First-principles data

2H-silicon carbide, uniaxial strain ∥ [0001]: -4.5%
functional: PBEsol
mean atomic volume: 10.0 Å³/atom
observed: unstrained SiC (P63mc): volume = 10.34 Å³/atom (diffraction)

MgSnAsP in I2$_1$2$_1$2$_1$, orthorhombic
functional: PET-OMat-S (machine-learned potential)
E$_{form}$: -0.31 eV per atom

Zr4C2SbP in P-6m2
functional: HISS
computed bandgap: 0.00 eV

In$_4$SnSb (indium tin antimonide) in P4mm, tetragonal
functional: PBEsol
remark: without LO-TO splitting
highest optical phonon frequency at Γ: 127 cm^-1

MgZn$_2$Se$_3$ (magnesium zinc selenide) in P-4m2, tetragonal
functional: evGW0@PBEsol
computed bandgap: 2.89 eV

intermetallic Mo$_2$RhCu in P4/mmm, tetragonal
functional: r²SCAN
E$_{form}$: 0.09 eV per atom

Ca$_4$GeSe$_5$ in I4, tetragonal
functional: PET-OMAD-S (machine-learned potential)
lowest zone-centre optic mode frequency (negative when imaginary): 72.71 cm^-1

hexagonal boron nitride, strained +1.2% in shear between [11-20] and [0001]
functional: r²SCAN+rVV10
lowest zone-centre optic mode frequency (negative when imaginary): 52.74 cm^-1

At2Br in C2
functional: HISS
computed E$_g$ (direct): 1.810 eV

Ni2SnSb in P-6m2, +2.4% biaxial strain in the (0001) plane
functional: LAK
density of electronic states g(E) within roughly 0.2 eV on either side of the Fermi level: 0.507 states/eV per atom
average electron speed at the Fermi level: 6.536 10⁵ m/s
ΔE vs. the undeformed cell: 12.65 meV/atom
average in-plane stress (tensile positive): 4.489 GPa

NbVCl$_6$ (niobium vanadium chloride) in I4/mmm, tetragonal
functional: HSE06
remark: not the ground state
mean atomic volume: 29.3 Å³/atom

AlB$_4$N$_5$ in I-4m2, tetragonal
functional: TM
mean atomic volume: 6.7 Å³/atom

Ca$_3$PBr$_3$ in Pm-3m, cubic
functional: PBEsol+D3(BJ)-ATM
E$_{form}$: -2.00 eV per atom

Ca$_4$ClF$_7$ in Pm, monoclinic
functional: HSE06
computed E$_g$ (direct): 7.350 eV

Ca$_3$Mg$_2$Cu$_2$As$_4$ (calcium magnesium copper arsenide) in P-3m1, trigonal
functional: PBEsol
remark: without LO-TO splitting
highest optical phonon frequency at Γ: 303 cm^-1

L21 NbCo$_2$Al, ε$_{biax}$ = +1.6% in the (001) plane, all other strains zero
functional: r²SCAN
density of electronic states g(E) within roughly 0.2 eV on either side of the Fermi level: 0.215 states/eV per atom
average electron speed at the Fermi level: 4.502 10⁵ m/s
spin polarization P close to the Fermi level: 99.91 %
largest single-site spin moment (m$_{max}$): 1.213 μ_B
ΔE vs. the undeformed cell: 9.129 meV/atom
average in-plane stress (tensile positive): 6.752 GPa
observed: unstrained NbCo2Al (Fm-3m): ordered moment = 0.67 μB (for Co)

Lu4N2O3 in C2/m
functional: r²SCAN
mean atomic volume: 14.5 Å³/atom

BeZnCd$_4$Se$_6$ (beryllium zinc cadmium selenide) in Cm, monoclinic
functional: PBEsol
direction-averaged hole mass m$_h$ (harmonic mean): 0.248 mₑ
shear modulus (VRH average): 20.52 GPa
aggregate Young's modulus Y (VRH): 55.01 GPa
Poisson's ratio (Hill): 0.341
isotropic aggregate V$_P$: 3.907 km/s

intermetallic Ba$_2$Ag in I4/mcm, tetragonal
functional: PET-OMat-S (machine-learned potential)
remark: without LO-TO splitting
highest optical phonon frequency at Γ: 73 cm^-1

LaMn$_2$Si$_2$ (lanthanum manganese silicide) in I4/mmm, tetragonal
functional: HSE06
remark: doubtful
lowest zone-centre optic mode frequency (negative when imaginary): 137.4 cm^-1

Sr$_2$ThLi$_2$S$_5$ (strontium thorium lithium sulfide) in C2/m, monoclinic
functional: PBEsol
shear modulus (VRH average): 29.08 GPa
aggregate Young's modulus Y (VRH): 73.38 GPa
Poisson's ratio (Hill): 0.262
isotropic aggregate V$_P$: 4.578 km/s
transverse acoustic velocity v$_T$ in polycrystalline form: 2.601 km/s

scandium monoselenide (ScSe) in P6$_3$mc, hexagonal
functional: MS-PBEl
mean atomic volume: 27.9 Å³/atom
observed: ScSe (Fm-3m): volume = 20.09 Å³/atom (diffraction)

SrNiAuGa in R3m
functional: HSE06
mean atomic volume: 21.9 Å³/atom

NaKTe (sodium potassium telluride) in F-43m, cubic
functional: SevenNet-0 (machine-learned potential)
E$_{form}$: -0.98 eV per atom